Calculated properties

Q: What does PBE give for the W-Ir-Pt compound W<sub>6</sub>IrPt [P4/mmm]?
A: The density of states within about 0.2 eV of the Fermi level is 0.840 states/eV per atom.

Q: What does PET-OMat-S (machine-learned potential) give for Cs2MoNaF6 [Fm-3m] (+1.2% biaxial strain in the (111) plane)?
A: The energy relative to the unstrained cell is 1.065 meV/atom and the mean in-plane stress, positive in tension is 0.760 GPa.

Q: What does PBEsol give for MnFeBr6 [R3]?
A: The largest spin moment on one atom is 3.560 μB.

Task: estimate the PBE result for NiTi martensite (-4.5% equibiaxial strain in (010), other strain components zero).
Answer: density of states within about 0.2 eV of the Fermi level 0.704 states/eV per atom, mean Fermi velocity 2.040 10⁵ m/s, energy relative to the unstrained cell 63.18 meV/atom and mean in-plane stress, positive in tension -18.14 GPa

Task: estimate the PBE result for the Sr-Sc-Cu compound SrScCu<sub>10</sub> [P6/mmm] (-3% uniaxial strain parallel to [0001]).
Answer: density of states within about 0.4 eV of the Fermi level 0.525 states/eV per atom, energy relative to the unstrained cell 6.338 meV/atom and uniaxial stress, positive in tension -4.612 GPa

Q: What does LDA give for ordered NaAgSe<sub>0.5</sub>Te<sub>0.25</sub>S<sub>0.25</sub> [I4mm] (-0.8% uniaxial strain parallel to [100])?
A: The energy relative to the unstrained cell is 0.218 meV/atom and the uniaxial stress, positive in tension is -0.360 GPa.

Task: estimate the r2SCAN result for cubic CsSnBr<sub>3</sub>.
Answer: hole mass (harmonic mean over directions) 0.064 m_e

Task: estimate the SevenNet-0 (machine-learned potential) result for zinc-blende GaAs [F-43m] (+2% biaxial strain in the (001) plane).
Answer: volume 24.2 Å³/atom
In experiments on unstrained GaAs (F-43m), the volume is 22.59 Å³/atom (diffraction).

Task: estimate the PBE result for beta-tin-type InSb [I-4m2].
Answer: density of states at the Fermi level 0.421 states/eV per atom and mean Fermi velocity 11.93 10⁵ m/s

Task: estimate the SevenNet-0 (machine-learned potential) result for the scandium sodium fluoride ScNaF<sub>4</sub> [R-3m].
Answer: elastic constant C44 33.45 GPa

Task: estimate the PBE result for the Mn-Fe-Pt-Ni compound MnFePtNi [Pmmm].
Answer: density of states within about 0.2 eV of the Fermi level 1.069 states/eV per atom, spin polarisation near the Fermi level -46.56 % and largest spin moment on one atom 3.355 μB

Q: What does optB86b-vdW give for rock salt NbC (remark: without LO-TO splitting)?
A: The highest zone-center phonon frequency is 531 cm-1.
As measured, it has a zone-centre TO phonon of 567 cm⁻¹ (zone-centre optical mode, TO and LO not distinguished).

Q: What does PBE give for the vanadium manganese cobalt arsenide V<sub>2</sub>MnCoAs<sub>2</sub> [R3m]?
A: The density is 7.196 g/cm³, the mean distance to the nearest neighbour is 2.359 Å, the lattice constant a is 3.920 Å, the lattice constant c is 19.01 Å and the mean distance from the As site to its 4 nearest neighbours is 2.393 Å.

Q: What does r2SCAN give for the tungsten oxide WO<sub>3</sub> [P4/nmm] (+2% uniaxial strain parallel to [110])?
A: The calculated band gap is 0.55 eV.
As measured, unstrained WO3 (phase not stated) has a band gap of 2.8 eV (indirect, approximate).

Task: estimate the HSE03 result for Sr2FeNbO6 [P4/mmm].
Answer: largest spin moment on one atom 4.220 μB

Q: What does PBE give for ordered Ge<sub>0.5</sub>Si<sub>0.5</sub>O<sub>2</sub> [C2] (biaxial ε<sub>∥</sub> = +2%, (010) plane)?
A: The longest distance from O to its first shell of neighbours is 1.772 Å and the strain normal to the (010) plane is -0.288 %.

Task: estimate the PET-OMat-S (machine-learned potential) result for sulvanite-type Cu<sub>3</sub>TaS<sub>4</sub> [P-43m].
Answer: volume 21.1 Å³/atom

Q: What does HSE06 give for K2PtCl6 [Fm-3m] (keeping the K2PtBr6 lattice)?
A: The calculated smallest direct gap is 3.482 eV.

Task: estimate the r2SCAN result for GaAl<sub>6</sub>As<sub>5</sub>Sb<sub>2</sub> [R3m] (biaxial ε<sub>∥</sub> = +1.6%, (0001) plane).
Answer: calculated band gap 0.45 eV

Q: What does PBEsol give for ordered Na<sub>0.5</sub>Li<sub>0.5</sub>WO<sub>2</sub> [C2/m] (+3% uniaxial strain parallel to [010])?
A: The calculated band gap is 0.00 eV.

Task: estimate the r2SCAN result for an isolated sheet of Sb<sub>2</sub>STe<sub>2</sub> (remark: doubtful).
Answer: ionization energy 5.81 eV

Q: What does r2SCAN give for the lutetium barium copper oxide LuBa<sub>2</sub>Cu<sub>3</sub>O<sub>6</sub> [P4/mmm] (biaxial ε<sub>∥</sub> = -2%, (110) plane)?
A: The strain normal to the (110) plane is 1.101 %.

Q: What does LDA give for MgZnSe2 [P3m1]?
A: The bulk modulus is 59 GPa.

Task: estimate the r2SCAN result for the zinc manganese selenide ZnMn<sub>2</sub>Se<sub>4</sub> [Fd-3m].
Answer: net magnetic moment 1.14 μB/atom

Q: What does EAM (force field) give for the Ni-Ag compound Ni<sub>3</sub>Ag<sub>4</sub> [I4/mmm] (remark: without LO-TO splitting)?
A: The highest zone-center phonon frequency is 238 cm-1.

Q: What does PBEsol give for BiP3Se2Te4 [Imm2] (at 6 GPa) (remark: doubtful: it relaxed to a cell whose proportions differ from the given one's by over 8%)?
A: The density of states within about 0.2 eV of the Fermi level is 0.471 states/eV per atom.

Q: What does PBE give for the silver zinc boride AgZn<sub>3</sub>B [P6/mmm] (under an applied pressure of 6 GPa)?
A: The density of states within about 0.2 eV of the Fermi level is 0.196 states/eV per atom.

Task: estimate the PET-MAD-S 1.6+D3(BJ) (machine-learned potential) result for SnGeSi8C10 [Pm] (+3.6% shear strain between [001] and [010]).
Answer: energy relative to the unstrained cell 5.896 meV/atom and shear stress 4.815 GPa

Q: What does r2SCAN give for the titanium tantalum carbide TiTaC<sub>2</sub> [R-3m] (biaxial ε<sub>∥</sub> = +1%, (0001) plane)?
A: The calculated band gap is 0.00 eV.

Q: What does RPBE give for Ni4PtSi3 [R3] (on the lattice of Ni4GeSi3)?
A: The density of states within about 0.2 eV of the Fermi level is 0.487 states/eV per atom.

Task: estimate the PET-OMAD-S (machine-learned potential) result for Sn2CSe6 [C222] (at 1.5 GPa).
Answer: volume 31.2 Å³/atom

Task: estimate the LDA result for the sodium tantalum oxide NaTaO<sub>3</sub> [Pnma] (under an applied pressure of 8 GPa).
Answer: enthalpy relative to the Pm-3m structure -70.89 meV/atom